Computed values

| Formula | Symmetry | lab value | Functional | Remark | Result |
|---|---|---|---|---|---|
| orthorhombic potassium thioantimonate | - | highest zone-centre phonon = 390 cm⁻¹ (powder, Raman) | r2SCAN meta-GGA | without LO-TO splitting | top zone-centre optical mode 378 1/cm |
| MoI$_{2}$F$_{6}$ | Cmmm | - | optB86b-vdW | - | average volume per atom 20.4 Å³ per atom |
| Rb$_{4}$UO$_{5}$ | I4 | - | r2SCAN meta-GGA | - | computed direct band gap 2.40 eV |
| LuAgMgCl6 | P312 | - | r²SCAN+rVV10 | - | computed direct band gap 4.38 eV |
| Li$_{7}$Pb$_{5}$ | P4/mmm | - | r2SCAN meta-GGA | - | theoretical density 7.10 g/cm^3; energy relative to the most stable decomposition products 17 meV per atom; crystal binding energy relative to isolated atoms 2.42 eV per atom; total DOS at the Fermi energy 0.35 per eV per atom |
| LaAgSb$_{2}$ | P4/nmm | - | r2SCAN meta-GGA | - | average volume per atom 26.9 Å³ per atom |
| antiperovskite La3InN | Pm-3m | - | r2SCAN meta-GGA | - | ρ$_{ph}$(300 K) along the best-conducting direction (r2SCAN) 40.21 μΩ cm; r2SCAN electrical resistivity anisotropy ratio (max/min) 1; r2SCAN electron-phonon resistivity at 77 K in the Ziman approximation 6.86 μΩ cm; r2SCAN phonon-limited TCR at 300 K 0.365 % per K; electron transport lifetime τ$_{tr}$ at 300 K (Drude model, r2SCAN) 12.8 fs; intraband plasma energy at the r2SCAN level 3.08 eV |
| hexagonal germanium selenide | - | GeSe (P63mc): optical gap = 0.5 eV (nanostructure, doped, 295 K, synchrotron FTIR absorbance) | HSE06 hybrid DFT | - | computed bandgap energy 0.18 eV |
| NdAu2Si2 | I4/mmm, tetragonal | - | PBEsol, harmonic | - | upper edge of the PBEsol phonon spectrum 445 1/cm; most negative phonon frequency (PBEsol, 0 if no imaginary modes) 0 1/cm; minimum PBEsol ω$_{opt}$ at Γ (< 0 if imaginary) 62 1/cm; mean vibration frequency ⟨ω⟩ of gold atoms with the PBEsol functional 79 1/cm; single-axis r.m.s. vibration amplitude of gold at 298 K calculated with the PBEsol functional 0.093 Å; single-axis r.m.s. vibration amplitude of gold at 0 K calculated with the PBEsol functional 0.0354 Å |
| rock-salt barium sulfide | Fm$\bar{3}$m | refractive index = 2.155 (B1, rock salt, at 589 nm) | an independent-particle absorption spectrum (r²SCAN+rVV10, shifted to HSE06's gap) | - | double refraction for 589 nm light 0.000; optical constant n at 589 nm 2.19; computed blueshift of the optical absorption onset from the electronic band gap 0.13 eV |
| K2Ca(TeO3)2 | R-3m | - | r2SCAN meta-GGA | - | net magnetization 0.00 μB per atom |
| K$_{2}$ZrS$_{3}$ | Cmc2$_{1}$ | - | r²SCAN+rVV10 | - | net magnetization 0.00 μB per atom |